DFT results

formula, space group, case, experiment, method, result
Ba4Ti11O26, #1, -, -, r2SCANh, bandgap calculated with spin–orbit coupling (SOC) 3.94 eV; D_calc 4.67 g/cm3; energy above the lowest-energy combination of other phases 23 meV atom⁻¹
SiSe2, #137, "temperature: 300, carriers: holes, doping: 19", SiSe2 (phase not stated): band gap 2.4 eV, r2SCAN, bandgap calculated with spin–orbit coupling (SOC) 1.35 eV
ordered In0.5Al0.5S, #156, "gap: HSE06, wavelength: 589, thickness: 500", -, HSE06 (with r2SCAN's spin-orbit coupling added), bandgap calculated with spin–orbit coupling (SOC) 1.36 eV; theoretical band gap indirectness with SOC (E_dir − E_g) 0.26 eV
Cu2SiS3, #36, "temperature: 600, carriers: electrons, doping: 19", Cu2SiS3 (Cc): band gap 2.56 eV (powder), r2SCAN's bands with HSE06's correction to the gap (with spin-orbit coupling), bandgap calculated with spin–orbit coupling (SOC) 2.37 eV
HgBeTe2, #122, "temperature: 900, carriers: electrons, doping: 19", -, r2SCAN's bands with HSE06's correction to the gap (with spin-orbit coupling), bandgap calculated with spin–orbit coupling (SOC) 1.56 eV
2H-MoTe2, -, "gap: HSE06, wavelength: 589, thickness: 500", band gap 1.0 eV (2H), HSE06 (with r2SCAN's spin-orbit coupling added), bandgap calculated with spin–orbit coupling (SOC) 1.11 eV; theoretical band gap indirectness with SOC (E_dir − E_g) 0.26 eV
λ-LaBO3, -, "temperature: 600, carriers: electrons, doping: 19", -, r2SCAN's bands with HSE06's correction to the gap (with spin-orbit coupling), bandgap calculated with spin–orbit coupling (SOC) 6.67 eV
BaSr3Ti4O12, #123, -, "Ba0.25Sr0.75TiO3 (alloy, Pm-3m): band gap 3.4 eV (film, UV-vis spectrophotometry)", HSE06, bandgap calculated with spin–orbit coupling (SOC) 3.30 eV; D_calc 5.42 g/cm3; energy above the lowest-energy combination of other phases 4 meV atom⁻¹
Y9Ga5S21, #146, -, -, HSE06, bandgap calculated with spin–orbit coupling (SOC) 2.59 eV; D_calc 4.10 g/cm3; energy above the lowest-energy combination of other phases 34 meV atom⁻¹
Bi24Ta2O41, #16, -, -, HSE06, bandgap calculated with spin–orbit coupling (SOC) 2.39 eV
beta-GaSe, #194, "temperature: 600, carriers: electrons, doping: 19", GaSe (P63/mmc): band gap 2.0 eV, r2SCAN's bands with HSE06+D3's correction to the gap (with spin-orbit coupling), bandgap calculated with spin–orbit coupling (SOC) 1.73 eV
B3 BeS, -, "temperature: 300, carriers: holes, doping: 19", band gap 5.5 eV, r2SCAN's bands with HSE06's correction to the gap (with spin-orbit coupling), bandgap calculated with spin–orbit coupling (SOC) 4.06 eV
BaTe3, #113, "gap: HSE06, wavelength: 589, thickness: 500", -, HSE06 (with r2SCAN's spin-orbit coupling added), bandgap calculated with spin–orbit coupling (SOC) 1.40 eV; theoretical band gap indirectness with SOC (E_dir − E_g) 0.05 eV
zavaritskite (BiOF), #129, "gap: HSE06, wavelength: 589, thickness: 500", band gap 3.6 eV (approximate value), HSE06 (with r2SCAN's spin-orbit coupling added), bandgap calculated with spin–orbit coupling (SOC) 4.04 eV; theoretical band gap indirectness with SOC (E_dir − E_g) 0.00 eV
MgGa10O16, #160, -, -, HSE06, bandgap calculated with spin–orbit coupling (SOC) 4.11 eV
Rb4NaTa5O15, Pm, -, -, r2SCANh, bandgap calculated with spin–orbit coupling (SOC) 3.47 eV; D_calc 7.73 g/cm3; energy above the lowest-energy combination of other phases 28 meV atom⁻¹
La3Au3Sb4, I-43d, "temperature: 900, carriers: holes, doping: 19", "La3Au3Sb4 (I-43d): band gap 0.15 eV (polycrystal, optical reflectivity)", r2SCAN's bands with HSE06's correction to the gap (with spin-orbit coupling), bandgap calculated with spin–orbit coupling (SOC) 0.79 eV
CaIn10O16, #160, -, -, HSE06, bandgap calculated with spin–orbit coupling (SOC) 2.34 eV